Simulation summary

| compound | space group | method | calculated E_g [eV] | measured |
|---|---|---|---|---|
| Ge-fresnoite (Ba2TiGe2O8) | P4bm, #100 | G0W0 with spin-orbit coupling | 6.29 | - |
| TaSbO4 | Pna21, #33 | HSE | 4.16 | band gap = 3.7 eV (powder, diffuse reflectance) |
| BiPO4 | C2, #5 | HSE | 5.07 | BiPO4 (P21/c): band gap = 3.87 eV (powder, diffuse reflectance) |
| NaBaBN2 | P4/nmm, #129 | HSE | 2.91 | - |
| LiZr3P4 | I4/mmm, #139 | GGA-PBEsol | 0.00 | - |
| YBi2O4Br | P4/mmm, #123 | rev-vdW-DF2 | 1.30 | - |
| LiPSe3 | C2/m, #12 | HSE | 1.94 | - |
| rock-salt AgCl | - | an optimally tuned hybrid with spin-orbit coupling | 3.63 | band gap = 3.25 eV |
| AgTaO3 | R-3c | G0W0 with spin-orbit coupling | 3.59 | - |
| MgGa2Te4 | P-42m | HSE | 1.48 | - |
| rock-salt CdTe | - | r²SCAN+rVV10 | 0.00 | CdTe (F-43m): band gap = 1.45 eV (298 K) |
| SrNb2V2O11 | Cm, #8 | HSE | 3.70 | band gap = 2.01 eV (powder, UV-vis diffuse reflectance) |